compound; symmetry; system; expt.; theory; remark; result
SbSiSe; P4/nmm; -; -; hybrid DFT (HSE06); -; N(E) within ~0.2 eV of EF 0.490 states/eV per atom
monoclinic In₃GaAs₂Sb₂; Pm; -; -; MACE-MPA-0 (machine-learned potential); -; formation energy per atom -0.15 eV/atom
C7H9NO6S; P-1; -; volume = 9.66 Å³/atom (293 K, diffraction); r2SCAN+D3(BJ); -; volume 9.2 Å³/atom
orthorhombic K₄Cu₂AsSb; Amm2; -; -; rev-vdW-DF2; -; electron effective mass m* 0.28 m0
rhombohedral RbBiCl₆; R3̄m; -; -; evGW@r2SCAN; -; computed minimum direct band gap 4.017 eV
ZrTeSe4; C2/m; -1.5% biaxial strain in the (100) plane; -; PET-OMat-S+D3(BJ) (machine-learned potential); -; "strain energy 4.023 meV per atom; average in-plane stress (σxx + σyy)/2 (tensile > 0) -1.698 GPa"
Ni5CuGa4; P4/mmm; -; -; DFT (r2SCAN); -; "a-axis length 2.879 Å; lattice parameter c 14.13 Å; ρ 9.014 g/cm^3; mean nearest-neighbour (NN) spacing 2.469 Å; shortest Ni–neighbor distance in the first coordination shell 2.435 Å; longest Ni bond length in the first coordination shell 2.891 Å"
rhombohedral Bi₂LaInO₆; R3; -; -; MACE-MPA-0+D3(BJ) (machine-learned potential); without LO-TO splitting; top zone-centre optical mode 521 1/cm
cubic CaNi₃O₄; Pm3̄n; -; -; DFT (r2SCAN); -; "a-axis length 5.408 Å; ρ 5.881 g/cm^3; mean nearest-neighbour (NN) spacing 1.966 Å"
cubic Ba₂MgRhO₆; Fm3̄m; -; -; hybrid DFT (HSE06); "not the ground state; doubtful"; computed energy gap 0.59 eV
monoclinic IrCo₄; C2/m; -2.4% uniaxial strain along [100]; -; DFT (r2SCAN); -; "N(E) within ~0.2 eV of EF 0.939 states/eV per atom; spin polarisation in the vicinity of the Fermi level -58.40 %; largest local magnetic moment (spin contribution) 1.891 μB"
Ta3V4; I4/mmm; -; -; DFT (r2SCAN); -; volume 15.4 Å³/atom
tetragonal Fe₆Cu₃PdMn₂; P4/mmm; -; -; PET-OMat-S (machine-learned potential); -; "elastic modulus C44 118.0 GPa; Poisson's ratio (Voigt–Reuss–Hill average) 0.266; polycrystalline longitudinal sound velocity 5.418 km s⁻¹; polycrystalline transverse sound velocity 3.058 km s⁻¹; Debye temperature (elastic) 443.5 K"
Cr3Si-type V₃Ni; -; +1.2% biaxial strain in the (001) plane; -; DFT (r2SCAN); doubtful; strain energy 4.882 meV per atom
rhombohedral MnCu₂SeO₆; R3; on the lattice of MnCu2TeO6; -; DFT (PBEsol); -; "mean nearest-neighbour (NN) spacing 1.843 Å; Se-site bond length averaged over the 6 nearest neighbours 2.100 Å"
RbScTe2; P63/mmc; -; -; hybrid DFT (HSE06); -; "computed minimum direct band gap 2.296 eV; hole effective mass (harmonic mean over directions) 0.354 m0"